DFT results

r²SCAN gives Co₂N (Pnnm) a d_max from N to its first coordination shell of 1.880 Å.
PET-OMat-S (machine-learned potential) gives Cu₄PtTa (F4̄3m) a G_VRH of 79.93 GPa, an isotropic Young's modulus in the Voigt–Reuss–Hill (VRH) scheme of 209.2 GPa, a single-crystal elastic constant C11 of 285.7 GPa, a single-crystal elastic constant C12 of 130.2 GPa, a single-crystal elastic constant C44 of 81.38 GPa and a Poisson's ratio νH in the Hill approximation of 0.308.
r²SCAN predicts that KO₂Sb (C2/c) has a volume of 19 Å³/atom.
HISS gives CuNaSe₄SnZn (I4̄) a calculated lowest direct band-gap energy E_dir of 1.858 eV and a hole effective mass (harmonic mean over directions) of 0.486 mₑ.
PBEsol gives MoO₄Zn (P2₁/c) (remark: doubtful: the cell may not be fully relaxed) a volume of 26 Å³/atom. As measured, MoO4Zn (P-1) has a volume of 14.27 Å³/atom (diffraction).
B3PW91 predicts that Cd₂MgPbSSe₃ (Pm) has a calculated energy gap of 1.5 eV.
optB88-vdW gives TiWCu2Ge4 (P4mm) (remark: doubtful: it includes the strain energy of another functional's geometry) a formation energy from the elements of 0.0 eV/atom.
HSE06 predicts that AlMnRu (P4/nmm) has a lowest ω_opt(Γ) (< 0 if imaginary) of 85.21 1/cm.
r²SCAN gives CaLa2TiO6 (R3) (on the lattice of CaLa2HfO6) a total (electronic + ionic) dielectric constant of 31.
r²SCAN predicts that Al₃RhTi₂ (P3m1) has a volume of 16 Å³/atom.
r²SCAN gives Al₃AsNP (P3m1) (biaxial ε∥ = -0.5%, (112̄0) plane) a strain energy of 0.495 meV per atom and a ⟨σ∥⟩ (tension positive) of -0.936 GPa.
PBEsol predicts that PbSSeZn (P3m1) has a formation energy from the elements of -0.6 eV/atom.
evGW0@r²SCAN predicts that CdHgZn2S4 (Cm) (-1.5% uniaxial strain along [010]) has a calculated lowest direct band-gap energy E_dir of 2.141 eV.
PET-OMat-S (machine-learned potential) gives LaN₂TaTe (P4mm) (remark: without LO-TO splitting) a top zone-centre optical mode of 548 1/cm.
sX-LDA gives C₃Si₂Zr (Imm2) (-3% [010] uniaxial strain) a calculated energy gap of 0.9 eV.
PBEsol gives Ni₅SbTi (P4/mmm) a density of states within about 0.2 eV of the Fermi energy of 0.644 states/eV per atom, a G_VRH of 56.58 GPa, an isotropic Young's modulus in the Voigt–Reuss–Hill (VRH) scheme of 152.9 GPa, a single-crystal elastic constant C11 of 211.6 GPa, a single-crystal elastic constant C12 of 151.7 GPa and a single-crystal elastic constant C13 of 140.8 GPa.